Simulation summary

In the lab, RhIn (Pm-3m) shows a volume of 16.32 Å³/atom (diffraction). CsCl-type RhIn (Pm-3m) was studied in BEEF-vdW, where its volume equals 17 Å3/atom.
Within LDA, La substituting for Ba in Ba2Nb5O9 (P4/mmm) (1 in 4) (remark: doubtful: it includes the strain energy of another functional's geometry) is found to have a substitution energy E_sub of 0.5 eV.
cubic Mn₃V₉Si₄ (Pm3̄m) was studied in PBEsol, where its DOS within ~0.4 eV of EF equals 1.280 states/eV per atom, its spin polarisation in the vicinity of the Fermi level equals -8.62 % and its maximum local spin moment equals 0.337 μB.
rhombohedral Na₂MgCoF₆ (R3) was studied in PBEsol, where its E_f equals -2.6 eV/atom.
Within PBEsol, a (110) surface slab of Ca₃SnSe₄ (slab thickness ca. 12 Å, Miller indices {100} in the underlying cubic lattice, Zn substitution at the outermost Ca positions) is found to have a mean nearest-neighbor separation of 2.602 Å, a distance between the outermost atomic planes of 8.893 Å and a separation between a replacement atom and the closest atom in the rest of the thin film of 2.448 Å.
An Ir_{Co} center in orthorhombic Ca₂CoNiN₂ (Pmmm) (1 in every 4 substituted) was studied in LDA (remark: doubtful: it includes the strain energy of another functional's geometry), where its substitution energy E_sub equals 0.4 eV.
A Pd_{Ni} center (site 1 of 3) in tetragonal Ni₃Fe (P4/nmm) (x_Pd = 16.7%) was studied in PBEsol+SOC, where its DOS within ~0.4 eV of EF equals 1.346 states/eV per atom, its net spin magnetisation per cell equals 8.597 μB, its maximum local spin moment equals 2.601 μB and its largest orbital moment magnitude on any atom equals 0.062 μB.
Within EV93, the (100) face of orthorhombic Ca₂Pd₂Cu (Fdd2) (slab thickness = 9.6 Å) is found to have an electron work function of 2.8 eV.